DFT results

hexagonal PuH3 (space group P63/mmc) / DFT (r2SCAN) / total magnetic moment per atom 0.0 μB/atom
C40 Al<sub>2</sub>W / DFT (PBE) / atomic volume 15 Å³/atom
monoclinic Mg<sub>3</sub>Tm (space group C2/m) / DFT (PBE) (remark: 4f moments left out) / total magnetic moment per atom 0.0 μB/atom
tetragonal ZnHg<sub>2</sub>IrOs<sub>2</sub> (space group P4/mmm) / DFT (r2SCAN) / shear modulus 54 GPa / Young's modulus 149 GPa
orthorhombic ZnCuTb (space group Pnma) / DFT (PBE) / density 8.37 g/cm3 / total DOS at the Fermi energy 0.64 per eV per atom
rhombohedral Al<sub>2</sub>CuZr (space group R-3m) / DFT (PBEsol) / total magnetic moment per atom 0.0 μB/atom
cubic InMnNa<sub>2</sub> (space group F-43m) / r²SCANh / atomic volume 23 Å³/atom
Bi4B4O3F6 (space group R32), no spin / r²SCAN+rVV10 / ΔH<sub>f</sub> -2.1 eV per atom
hexagonal AuAgLa (space group P-62m) / DFT (r2SCAN) / atomic volume 24 Å³/atom
orthorhombic Ta<sub>2</sub>BaN<sub>4</sub> (space group Cmcm) / DFT (r2SCAN) / total magnetic moment per atom 0.0 μB/atom
monoclinic VCrCoO<sub>5</sub> (space group C2/c) / r²SCAN+U / atomic volume 12 Å³/atom
cubic CsH (space group Pm-3m) / r²SCAN+rVV10 / atomic volume 38 Å³/atom; vs experiment: CsH (Fm-3m): volume = 32.40 Å³/atom (diffraction)
cubic TiPbO<sub>3</sub> (space group Pm-3m) / DFT (LDA) / total magnetic moment per atom 0.0 μB/atom
Y3URu4 (space group I-43m) / DFT (PBE) / atomic volume 20 Å³/atom
orthorhombic Sn<sub>5</sub>La<sub>2</sub> (space group Cmmm) / DFT (r2SCAN) / density 7.25 g/cm3 / cohesive energy E<sub>c</sub> 4.09 eV per atom / total DOS at the Fermi energy 0.37 per eV per atom
orthorhombic BeBa<sub>2</sub>As<sub>2</sub> (space group Ibam) / hybrid DFT (HSE06) / calculated minimum direct band gap 1.18 eV